crystal, symmetry, case, functional, result, measured
RbCuZrSe3, No. 63, geometry: r2SCAN-rVV10, G₀W₀@HSE06, calculated direct band gap 1.33 eV, band gap 0.95 eV (diffuse reflectance)
Mg4Nb2O9, No. 165, "W(Nb) defect, at the chemical potential limit most favorable to the defect", r²SCAN with HSE06 band edges, ΔEf(q = +1) with the Fermi energy at the VBM -3.45 eV; ΔEf(q = 0) with the Fermi energy at the VBM 0.85 eV; ΔEf(q = -1) with the Fermi energy at the VBM 5.49 eV, -
Sc3MgCo, No. 11, -, r²SCAN+SOC, orbital moment μL of Co for spins parallel to [1 0 0.65] 0.043 μB; orbital moment μL of Co for spins parallel to [−0.39 0 1] 0.047 μB, -
CrFe14Si, No. 65, -, r²SCAN+SOC, Cr orbital moment for magnetization along the c axis -0.018 μB; m_orb(Cr) for M ∥ b -0.017 μB, -